* AlZr$_{3}$C$_{2}$ MAX phase: DFT-PBE E$_{form}$ -0.81 eV per atom
* D88 pentatitanium trisilicide: PET-MAD-S 1.6 (machine-learned potential) volume per atom 15.4 Å^3/atom; vs experimental value: volume = 15.57 Å³/atom (diffraction)
* B1 indium nitride: DFT (LDA) Hill-averaged Poisson ratio 0.260, polycrystalline P-wave velocity 6.237 km s⁻¹, polycrystalline transverse sound velocity 3.553 km s⁻¹, θ$_{D}$ from the mean sound velocity 511.3 K; vs experimental value: InN (P63mc): Debye temperature = 660 K (298 K)
* Cu2V2O7 in C2/m: PET-OMat-S (machine-learned potential) bulk modulus B 32 GPa; vs experimental value: Cu2V2O7 (phase not stated): bulk modulus = 64 GPa